{"formula": "trigonal CaZrO3", "sg": "P3m1", "case": "-1% biaxial strain in the (0001) plane", "xc": "rigid-ion Morse (force field)", "total energy per atom referenced to zero strain [meV/atom]": 3.106, "half-trace of the in-plane stress tensor (compression negative) [GPa]": -3.933}
{"formula": "tetragonal Hf3TiS8", "sg": "P-4m2", "xc": "SevenNet-l3i5 (machine-learned potential)", "lowest zone-centre optic mode frequency (negative when imaginary) [cm⁻¹]": -62.08}
{"formula": "Ag6Cl5I", "sg": "Cmmm", "xc": "PET-OMat-S (machine-learned potential)", "volume per atom [Å3/atom]": 23.3}
{"formula": "cubic Mn3P4O6F6", "sg": "I-43m", "xc": "PBE+U", "computed E_CBM − E_VBM over the mesh k-points only (may exceed the true Eg, taken as 0 if below 0.1 eV) [eV]": 1.76}
{"formula": "trigonal InBNSb", "sg": "P3m1", "case": "+1.5% biaxial strain in the (11-20) plane", "xc": "DFT-PBEsol", "electronic DOS g(EF) [states/eV per atom]": 0.169, "total energy per atom referenced to zero strain [meV/atom]": 4.786, "half-trace of the in-plane stress tensor (compression negative) [GPa]": 2.911}
{"formula": "cubic TaNbCo4", "sg": "F-43m", "xc": "SCAN", "computed band-gap energy [eV]": 0.00}
{"formula": "trigonal VMo3N4", "sg": "P-3m1", "xc": "PET-OMat-S (machine-learned potential)", "remark": "without LO-TO splitting", "top zone-centre optical mode [cm⁻¹]": 600}
{"formula": "orthorhombic CdSnO2", "sg": "Cmc2_1", "xc": "rVV10", "K0 [GPa]": 68}
{"formula": "tetragonal ZrMnAuIn", "sg": "P4mm", "case": "+2% biaxial strain in the (110) plane", "xc": "SevenNet-l3i5 (machine-learned potential)", "remark": "doubtful: it relaxed to a cell whose proportions differ from the given one's by over 8%", "volume per atom [Å3/atom]": 18.8}
{"formula": "delta-NbN", "xc": "CHGNet 0.3.0 (machine-learned potential)", "volume per atom [Å3/atom]": 11.0, "measured": "volume = 10.52 Å³/atom (diffraction)"}
{"formula": "W2Co9Ni12B6", "sg": "Fm-3m", "xc": "DFT-PBE", "enthalpy of formation [eV/atom]": -0.24}
{"formula": "TiTaCo6", "sg": "P4/mmm", "case": "+3.6% uniaxial strain along [100], other dimensions held", "xc": "DFT (LDA)", "average DOS within approximately ±0.2 eV of the Fermi level [states/eV per atom]": 1.169, "total energy per atom referenced to zero strain [meV/atom]": 15.98, "longitudinal stress in uniaxial tension (+) or compression (−) [GPa]": 12.88}
{"formula": "NiO", "case": "free-standing 2D crystal", "xc": "DFT-PBEsol", "average nearest-neighbor distance [angstrom]": 1.888, "distance between the outermost atomic planes [angstrom]": 3.171, "cell length a [angstrom]": 2.669, "average of the 3 shortest interatomic distances from the Ni site [angstrom]": 1.888}
{"formula": "monoclinic Se", "sg": "C2/m", "xc": "DFT-PBE", "average vF [10⁵ m/s]": 5.889}
{"formula": "monoclinic TaCu", "sg": "C2/m", "xc": "DFT-PBEsol", "average DOS within approximately ±0.2 eV of the Fermi level [states/eV per atom]": 0.763}
{"formula": "BaTiO2S", "sg": "Pmm2", "case": "-2.4% biaxial strain in the (010) plane", "xc": "DFT-PBEsol", "maximum distance from Ba to its first-shell neighbors [angstrom]": 3.074, "εzz (z normal to the (010) plane) [%]": 0.730}
{"formula": "orthorhombic Pb3ZrTi2O9", "sg": "Pmm2", "case": "+1% biaxial strain in the (010) plane", "xc": "DFT (r2SCAN)", "maximum distance from O to its first-shell neighbors [angstrom]": 2.115, "εzz (z normal to the (010) plane) [%]": -0.696}
{"formula": "cubic Lu2ZnS4", "sg": "Fd-3m", "xc": "MACE-MPA-0 (machine-learned potential)", "lowest zone-centre optic mode frequency (negative when imaginary) [cm⁻¹]": 48.02}
{"formula": "cubic MgO", "sg": "F-43m", "xc": "DFT (r2SCAN)", "computed direct band gap [eV]": 4.346, "measured": "MgO (Fm-3m): band gap = 7.7 eV (direct, optical)"}
{"formula": "cubic KTaO3", "case": "+1.6% biaxial strain in the (001) plane", "xc": "DFT-PBEsol", "remark": "without LO-TO splitting", "top zone-centre optical mode [cm⁻¹]": 534, "measured": "unstrained KTaO3 (cubic perovskite, Pm-3m): highest zone-centre phonon = 838 cm⁻¹ (295 K, infrared reflectance)"}
{"formula": "Ni", "case": "no spin", "xc": "DFT-PBE", "volume per atom [Å3/atom]": 10.8, "measured": "Ni (Fm-3m): volume = 10.94 Å³/atom (293 K, diffraction)"}
{"formula": "Be12Ta", "sg": "I4/mmm", "xc": "DFT-PBEsol", "average DOS within approximately ±0.4 eV of the Fermi level [states/eV per atom]": 0.182}
{"formula": "trigonal In2GaAsSb2", "sg": "P3m1", "case": "+1% uniaxial strain along [1-100]", "xc": "DFT-PBE", "remark": "without LO-TO splitting", "top zone-centre optical mode [cm⁻¹]": 200}
{"formula": "trigonal MgZn5S3Se3", "sg": "P3m1", "xc": "revPBE", "computed direct band gap [eV]": 1.803}
{"formula": "tetragonal AuScO2", "sg": "P4/mmm", "xc": "DFT (LDA)", "enthalpy of formation [eV/atom]": -1.58}
{"formula": "tetragonal La6ZnGeC2", "sg": "P4/mmm", "xc": "SevenNet-l3i5 (machine-learned potential)", "volume per atom [Å3/atom]": 28.0}
{"formula": "AgBiPCl", "case": "free-standing 2D crystal, +1% biaxial strain in its plane", "xc": "DFT (r2SCAN)", "average nearest-neighbor distance [angstrom]": 2.634, "distance between the outermost atomic planes [angstrom]": 4.419, "d_min(Bi–first shell) [angstrom]": 2.718, "maximum distance from Bi to its first-shell neighbors [angstrom]": 2.718}
{"formula": "In3P2As", "sg": "C2221", "xc": "PET-OMat-S (machine-learned potential)", "enthalpy of formation [eV/atom]": -0.23}
{"formula": "orthorhombic Mg2Cd2Se3Te", "sg": "Pmm2", "xc": "DFT-PBE", "remark": "doubtful", "static dielectric constant κ": 9.5}
{"formula": "tetragonal NbP", "sg": "I4_1md", "xc": "DFT-PBEsol", "K0 [GPa]": 203, "measured": "bulk modulus = 207 GPa (synchrotron XRD in a diamond anvil cell)"}
{"formula": "trigonal GeSi3O8", "sg": "P3", "xc": "SevenNet-0 (machine-learned potential)", "volume per atom [Å3/atom]": 16.7}
{"formula": "rhombohedral Ge2TeSe", "sg": "R3m", "case": "-3% biaxial strain in the (0001) plane", "xc": "DFT-PBEsol", "total energy per atom referenced to zero strain [meV/atom]": 15.48, "half-trace of the in-plane stress tensor (compression negative) [GPa]": -3.226}